| Compound | Space group | Case | Method | Volume [Å³/atom] | experimental value |
|---|---|---|---|---|---|
| NaAgIn2S2Te2 | C2, monoclinic | - | r2SCAN+D3(BJ)-ATM | 29.3 | - |
| MgZnHg2SeTe3 | Pmm2, orthorhombic | - | HSE06 | 31.7 | - |
| WAl | Pm-3m | - | AM05 | 14.8 | - |
| TiTaAlC | P63mc, hexagonal | - | PBEsol | 13.8 | - |
| La2PtCu | Amm2, orthorhombic | -1.2% equibiaxial strain in (100) | HSE06 | 25.4 | - |
| NaSnAs | P63mc, hexagonal | - | PET-OMat-S+D3(BJ) (machine-learned potential) | 26.4 | - |
| K3H2Br | P-3m1, trigonal | - | PBEsol | 26.6 | - |
| AlN | F-43m, cubic | -1% equibiaxial strain in (001) | LDA | 10.1 | unstrained AlN (P63mc): volume 10.43 Å³/atom (diffraction) |
| CaZn2P2 | P-3m1, trigonal | +1.5% equibiaxial strain in (0001) | PET-OMat-S (machine-learned potential) | 19.8 | unstrained CaZn2P2 (P-3m1): volume 19.31 Å³/atom (diffraction) |
| B2PAs | P-4m2 | - | LDA | 12.2 | - |
| Ca4Au4Sb3As | Imm2 | - | HSE06 | 24.9 | - |
| BaAu3Ag2 | P6/mmm | - | TM | 21.5 | - |